Simulation summary

At the HSE03 level, SnWS3Se [P3m1] shows a computed min. direct gap of 1.425 eV.

According to r2SCAN meta-GGA, cubic perovskite rubidium germanium iodide has a Voigt–Reuss–Hill shear modulus of 11.99 GPa, a VRH Young's modulus of 30.06 GPa, an elastic constant C11 of 46.18 GPa, an elastic constant C12 of 7.37 GPa and an elastic constant C44 of 8.60 GPa.

At the PET-OMat-S (machine-learned potential) level, Lu2Zn17 [R-3m] shows a formation energy per atom of -0.2 eV per atom.

According to PBE+U, BaFe2Si2O8 [P-3c1] has a largest atomic spin magnetic moment of 4.270 μB.

According to DFT (PBEsol), LiNbO3 [R3] (R3 order with 71% unlike pairs) has a density ρ of 4.057 g/cc and a mean nearest-neighbour (NN) spacing of 1.937 Å. Experiment gives LiNbO3 (trigonal, R3c) a density of 4.64 g/cm³ (X-ray density).

At the DFT-LDA level, Zn2PH [P-6m2] shows a mean density of states in a window of roughly ±0.2 eV centred on E_F of 0.085 states/eV per atom.

According to vdW-DF, ordered W0.25Mo0.75O3 [Pm] has a formation energy per atom of -2.2 eV per atom.

According to DFT-LDA, Ge2Si [Imm2] (under an applied pressure of 2 GPa) (remark: without LO-TO splitting) has a highest Γ-point phonon frequency of 421 cm⁻¹.

According to DFT (PBEsol), rutile hafnia (+0.8% isotropic strain within the (001) plane) has a unit-cell edge length a of 4.849 Å, a length of lattice vector c of 3.182 Å, a density ρ of 9.341 g/cc, a mean nearest-neighbour (NN) spacing of 2.079 Å, a shortest O–neighbor distance in the first coordination shell of 2.079 Å and a longest center-to-vertex distance in the O coordination polyhedron of 2.091 Å. As measured, unstrained HfO2 (phase not stated) has a density of 10.1 g/cm³.

According to SevenNet-l3i5 (machine-learned potential), rock salt calcium selenide [Fm-3m] (remark: without LO-TO splitting) has a highest Γ-point phonon frequency of 158 cm⁻¹. In the lab, CaSe (Fm-3m) shows a highest zone-centre phonon of 168 cm⁻¹ (single crystal, infrared reflection).

According to PBE0@PBE, beta-Si3N4 [P63/m] has a computed VBM–CBM gap of 6.5 eV. Experimentally, Si3N4 (Fd-3m) has a band gap of 4.85 eV (powder, soft X-ray emission and absorption).

At the DFT (PBEsol) level, CaHCl [P63/mmc] shows a computed VBM–CBM gap of 3.5 eV.

At the DFT (PBE) level, Mo2Ru2CAs3 [P3m1] shows a mean atomic volume of 14 Å³ per atom.

At the DFT (PBE) level, Ga2Al2N3As [Cm] (uniaxial strain ε = +0.75% along [001]) shows a unit-cell edge length a of 12.52 Å, a lattice parameter b of 3.370 Å, a length of lattice vector c of 5.938 Å, a density ρ of 4.646 g/cc, a mean nearest-neighbour (NN) spacing of 2.014 Å and a shortest As–neighbor distance in the first coordination shell of 2.298 Å.

According to r²SCAN+rVV10, cubic palladium diselenide (initial space group Pbca) has a bulk modulus of 98 GPa.

According to r2SCAN meta-GGA, TiTa2NbC4 [C2/m] has a formation energy per atom of -0.8 eV per atom.